When CdZn₂In₂O₆ [R3m] (-1.5% biaxial strain in the (11-20) plane) is calculated with SevenNet-0 (machine-learned potential), the lowest optical phonon at the zone centre (negative if imaginary) is 41.23 cm⁻¹.
We ran r2SCANh on ZnCN₂ (zinc cyanamide) [I4̄2d] and found that its calculated band gap is 4.65 eV. When it is measured, the band gap is 4.32 eV (indirect gap).
We ran HSE06 hybrid DFT on NaTl₄Br₃I₂ [C2/m] and found that its calculated band gap is 3.30 eV.
We ran SOGGA on delafossite silver indium oxide [R3̄m] (+1% uniaxial strain along [11-20]) (remark: without LO-TO splitting) and found that its top optical phonon is 602 cm-1. As measured, unstrained AgInO2 (3-layer polytype, R-3m) has a highest zone-centre phonon of 614 cm⁻¹ (powder, Raman).
When InGa₂N₃ [P3m1] (-1.2% biaxial strain in the (0001) plane) is calculated with r2SCAN meta-GGA, the energy relative to the unstrained cell is 4.464 meV/atom and the mean in-plane stress, positive in tension is -4.533 GPa.
We ran TASK on LuTaN₂O [Fmm2] (remark: doubtful) and found that its hole mass (harmonic mean over directions) is 1.867 m_e.
We ran N12 on chalcopyrite AgGaS2 [I-42d] (-0.75% uniaxial strain along [001]) and found that its calculated smallest direct gap is 1.463 eV. In the lab, unstrained AgGaS2 (I-42d) shows a band gap of 2.73 eV (direct).
We ran r2SCAN meta-GGA on Sb₆GaP₃As₄ [R3m] (on the lattice of In6GaP3As4) (remark: without LO-TO splitting) and found that its top optical phonon is 240 cm-1.
We ran HSE06 hybrid DFT on Ti₄CoP [I422] and found that its calculated band gap is 0.00 eV.
When MgZn₂Se₃ [P6₃mc] is calculated with HSE06 hybrid DFT, the mean electron mass is 0.15 m_e.
We ran mBEEF on Ba₂TlSbO₆ [I4/m] (at 12 GPa) and found that its volume is 13.9 Å³/atom.
We ran r2SCAN meta-GGA on AgBiF₄ [I4₁/amd] and found that its lowest optical phonon at the zone centre (negative if imaginary) is 59.45 cm⁻¹, its mean electronic relative permittivity is 3.181, its long-wavelength refractive index (mean over directions) is 1.784 and its birefringence (extraordinary less ordinary index) is 0.027.
We ran DFT (PBEsol) on CsMgRhCl₆ [P312] (remark: doubtful) and found that its hole mass (harmonic mean over directions) is 4.265 m_e.
When CaYCuZn [F-43m] is calculated with WC, the volume is 21.0 Å³/atom.
When Zn₂GaPN₄ [I4̄] (+2% biaxial strain in the (001) plane) is calculated with r2SCAN meta-GGA, the volume is 10.8 Å³/atom.
We ran PET-OMAD-S (machine-learned potential) on Mo3GaC2 [P63/mmc] (remark: without LO-TO splitting) and found that its top optical phonon is 662 cm-1.
When Ag₂ZrTeO₆ [R3] is calculated with MACE-MPA-0 (machine-learned potential), the energy of formation is -1.53 eV/atom.
When t-zirconia (at 5 GPa) is calculated with DD-RSH-CAM, the calculated band gap is 6.68 eV. In the lab, ZrO2 (tetragonal, P42/nmc) at ambient pressure shows a band gap of 5.8 eV.
When Rh₂Ni₃ [I4/mmm] is calculated with HSE06 hybrid DFT (remark: doubtful: the cell isn't fully relaxed), the volume is 12.4 Å³/atom.
When Ni₃Sb [Pm3̄m] is calculated with DFT (PBEsol), the volume is 12.5 Å³/atom. Experiment gives Ni3Sb (Pmmn) a volume of 13.02 Å³/atom (diffraction).
When Nb₃FeRh₂ [P4/mmm] is calculated with HSE06 hybrid DFT (remark: doubtful), the energy of formation is -0.30 eV/atom.
We ran BEEF-vdW on Ga₃ScO₆ [R3̄] and found that its energy of formation is -2.16 eV/atom.
When GaNbO4 [I-4m2] is calculated with DFT (PBEsol), the energy of formation is -2.33 eV/atom.
We ran DD-r2SCANH+SOC on Ag₃In₂GaO₆ [C2/m] and found that its calculated smallest direct gap is 2.316 eV.
We ran HSE06 hybrid DFT on TiPd₂ [I4/mmm] (+1% uniaxial strain along [100]) and found that its density of states within about 0.2 eV of the Fermi level is 0.410 states/eV per atom, its mean Fermi velocity is 4.267 10⁵ m/s and its uniaxial stress, positive in tension is -2.380 GPa.
We ran HSE06 hybrid DFT on Hf2TaN3 [C2/m] and found that its calculated band gap is 0.00 eV.
When SnPtS₂Se₂ [P3̄m1] (-1% biaxial strain in the (0001) plane) is calculated with r2SCAN+D3(BJ) (remark: without LO-TO splitting), the top optical phonon is 352 cm-1.
When VNbSiGe [Pmm2] is calculated with HSE06 hybrid DFT, the energy of formation is -0.30 eV/atom.
We ran HSE06 hybrid DFT on MgZn₃Se₃Te [P3m1] (+1% biaxial strain in the (11-20) plane, other dimensions held) and found that its lowest optical phonon at the zone centre (negative if imaginary) is 40.93 cm⁻¹.
We ran LAK on Ga₂AlN₃ [I4̄m2] (-0.8% uniaxial strain along [110]) and found that its calculated band gap is 3.14 eV. In the lab, Ga2AlN3 (alloy, P63mc) shows a band gap of 4.09 eV (film, photoluminescence peak).
We ran HSE06 hybrid DFT on MgSc2ZrO [P4/mmm] and found that its volume is 17.9 Å³/atom.
When CdZn3Se3Te [P3m1] is calculated with DD-RSH-CAM, the calculated band gap is 1.79 eV.